Computed values

PET-OMat-S (machine-learned potential) run on Ni3V2 [Cmcm] (remark: without LO-TO splitting) finished: maximum zone-center phonon frequency (no LO-TO splitting) = 277 1/cm
PET-OMat-S (machine-learned potential) run on AlTaNi2 [P4/mmm] (remark: without LO-TO splitting) finished: maximum zone-center phonon frequency (no LO-TO splitting) = 312 1/cm
PBEsol run on AlNaSiO4 [I-4] (remark: without LO-TO splitting) finished: maximum zone-center phonon frequency (no LO-TO splitting) = 962 1/cm
MACE-MPA-0 (machine-learned potential) run on Au3Ni2Y3 [P-62m] (remark: without LO-TO splitting) finished: maximum zone-center phonon frequency (no LO-TO splitting) = 148 1/cm
PET-OMat-S (machine-learned potential) run on Sn4NO [I41md] (remark: without LO-TO splitting) finished: maximum zone-center phonon frequency (no LO-TO splitting) = 356 1/cm
r2SCAN run on Ir2FeCr [Pmmm] (remark: doubtful: it relaxed to a cell whose proportions differ from the given one's by over 8%; without LO-TO splitting) finished: maximum zone-center phonon frequency (no LO-TO splitting) = 306 1/cm
SevenNet-0 (machine-learned potential) run on TiWO5 [C2/c] (remark: without LO-TO splitting) finished: maximum zone-center phonon frequency (no LO-TO splitting) = 971 1/cm
PBEsol run on Sn2Cs4Cl4IBr3 [Amm2] (remark: without LO-TO splitting) finished: maximum zone-center phonon frequency (no LO-TO splitting) = 240 1/cm
PBEsol run on Mo5Cr2 [C2/m] (remark: without LO-TO splitting) finished: maximum zone-center phonon frequency (no LO-TO splitting) = 279 1/cm
PET-OMat-S (machine-learned potential) run on NiTa2TiSi4 [Pmm2] (remark: without LO-TO splitting) finished: maximum zone-center phonon frequency (no LO-TO splitting) = 413 1/cm
PBEsol run on ScF3 [Pm-3m], -1% uniaxial strain along [110] (remark: without LO-TO splitting) finished: maximum zone-center phonon frequency (no LO-TO splitting) = 463 1/cm; vs measured: unstrained ScF3 (Pm-3m): highest zone-centre phonon = 520 cm⁻¹ (powder, infrared absorption band)
PBEsol run on Mo4Ru3 [I4/mmm] (remark: without LO-TO splitting) finished: maximum zone-center phonon frequency (no LO-TO splitting) = 228 1/cm
PET-MAD-S 1.6 (machine-learned potential) run on GaIn5Sb6 [C222] (remark: without LO-TO splitting) finished: maximum zone-center phonon frequency (no LO-TO splitting) = 196 1/cm
HSE06+D3(BJ) run on C15H10O2 [P-1], external pressure of 2 GPa (remark: without LO-TO splitting) finished: maximum zone-center phonon frequency (no LO-TO splitting) = 3278 1/cm
MACE-MPA-0 (machine-learned potential) run on AlInSbAs [Pmm2] (remark: without LO-TO splitting) finished: maximum zone-center phonon frequency (no LO-TO splitting) = 299 1/cm
PET-OMAD-S+D3(BJ) (machine-learned potential) run on GaInSeTe [R3m] (remark: without LO-TO splitting) finished: maximum zone-center phonon frequency (no LO-TO splitting) = 256 1/cm
MACE-MPA-0 (machine-learned potential) run on NdNi2Al5 [Immm] (remark: without LO-TO splitting) finished: maximum zone-center phonon frequency (no LO-TO splitting) = 441 1/cm
EAM (force field) run on Ni7Au2 [P-62m] (remark: without LO-TO splitting) finished: maximum zone-center phonon frequency (no LO-TO splitting) = 267 1/cm
PET-OMAD-S (machine-learned potential) run on HgInGa4Se8 [P-42m] (remark: without LO-TO splitting) finished: maximum zone-center phonon frequency (no LO-TO splitting) = 259 1/cm
PET-OMat-S (machine-learned potential) run on CuNi2Al4Co [P4mm] (remark: without LO-TO splitting) finished: maximum zone-center phonon frequency (no LO-TO splitting) = 366 1/cm
PET-OMAD-S (machine-learned potential) run on Al3Sb2Se [Immm] (remark: without LO-TO splitting) finished: maximum zone-center phonon frequency (no LO-TO splitting) = 241 1/cm
PET-OMat-S (machine-learned potential) run on FeIr8 [I4/mmm] (remark: without LO-TO splitting) finished: maximum zone-center phonon frequency (no LO-TO splitting) = 202 1/cm
MACE-MPA-0 (machine-learned potential) run on Co4Fe3 [I4/mmm] (remark: without LO-TO splitting) finished: maximum zone-center phonon frequency (no LO-TO splitting) = 258 1/cm
rVV10 run on C14H12N2O4 [P-1], at 6 GPa (remark: without LO-TO splitting) finished: maximum zone-center phonon frequency (no LO-TO splitting) = 3206 1/cm